GFN1-xTB (tight binding) gives AlGa<sub>2</sub>P<sub>2</sub>As (P3m1, no. 156) a K<sub>0</sub> of 65 GPa.
PBE predicts that W has a K<sub>0</sub> of 306 GPa. Measurements on W (Im-3m) find a bulk modulus of 310 GPa (soft).
PBE predicts that ordered Ta<sub>0.25</sub>Nb<sub>0.75</sub>P (Pmm2, no. 25) has a K<sub>0</sub> of 192 GPa.
MACE-MPA-0 (machine-learned potential) gives GaAuO<sub>2</sub> (R-3m, no. 166) a K<sub>0</sub> of 132 GPa.
LDA gives MgSrGe (F-43m, no. 216) (keeping the CaMgGe lattice) a K<sub>0</sub> of 66 GPa.
PBE+D3(BJ) gives SbAlSe<sub>2</sub>Te (R3m, no. 160) (keeping the SbScSe<sub>2</sub>Te lattice) a K<sub>0</sub> of 28 GPa.
PBEsol predicts that Zr<sub>4</sub>C<sub>3</sub>N (Pm-3m, no. 221) (keeping the Ti<sub>4</sub>C<sub>3</sub>N lattice) has a K<sub>0</sub> of 605 GPa.
SevenNet-0 (machine-learned potential) predicts that FeNi5O6 (C2/m) (remark: not the ground state) has a K<sub>0</sub> of 131 GPa.
EAM (force field) predicts that CuTi (P-6m2, no. 187) (remark: doubtful: it relaxed to a cell whose proportions differ from the given one's by over 8%) has a K<sub>0</sub> of 97 GPa.
PBE predicts that In2GaAlP4 (P3m1) (on the lattice of In2GaAlAs4) has a K<sub>0</sub> of 37 GPa.
PET-OMat-S (machine-learned potential) gives InGa2Sb3 (P3m1) a K<sub>0</sub> of 40 GPa.
optB88-vdW predicts that TiN has a K<sub>0</sub> of 288 GPa. In experiments on it, the bulk modulus is 318 GPa (rock-salt).
rigid-ion Morse (force field) gives rhombohedral TiBaO<sub>3</sub> (R3m, no. 160) (remark: doubtful) a K<sub>0</sub> of 163 GPa. In experiments on it, the bulk modulus is 124 GPa (rhombohedral perovskite, 175 K, high-pressure neutron powder diffraction).
MACE-MPA-0 (machine-learned potential) gives AlGa<sub>2</sub>LuO<sub>6</sub> (Cm, no. 8) a K<sub>0</sub> of 141 GPa.
PET-OMat-S (machine-learned potential) gives ordered HgS<sub>0.8</sub>Te<sub>0.2</sub> (I-4m2, no. 119) a K<sub>0</sub> of 45 GPa.
PET-OMat-S (machine-learned potential) predicts that MgCd<sub>3</sub>S<sub>3</sub>Se (P3m1, no. 156) has a K<sub>0</sub> of 51 GPa.
rigid-ion Morse (force field) predicts that TiSiO<sub>4</sub> (Cmmm, no. 65) has a K<sub>0</sub> of 268 GPa.
PET-OMat-S (machine-learned potential) predicts that Hf3Mo2Ga3 (P63/mcm) has a K<sub>0</sub> of 142 GPa.
MACE-MPA-0 (machine-learned potential) gives ordered Ba<sub>0.5</sub>Sr<sub>0.5</sub>Al<sub>4</sub> (Cmmm, no. 65) a K<sub>0</sub> of 55 GPa.
PET-OMat-S (machine-learned potential) gives WGeSi<sub>2</sub>O<sub>8</sub> (Pmmm, no. 47) a K<sub>0</sub> of 223 GPa.
MACE-MPA-0 (machine-learned potential) predicts that MoHf<sub>4</sub>W<sub>3</sub>Si<sub>8</sub> (Pm, no. 6) (remark: doubtful: it relaxed to a cell whose proportions differ from the given one's by over 8%) has a K<sub>0</sub> of 186 GPa.
MACE-MPA-0 (machine-learned potential) gives CoZnTe<sub>2</sub> (Pmmm, no. 47) a K<sub>0</sub> of 60 GPa.
PBE predicts that CdPd (P-6m2, no. 187) has a K<sub>0</sub> of 102 GPa.
PET-OMat-S (machine-learned potential) gives fcc Ca (Fm-3m) a K<sub>0</sub> of 17 GPa. As measured, it has a bulk modulus of 17.5 GPa (298 K).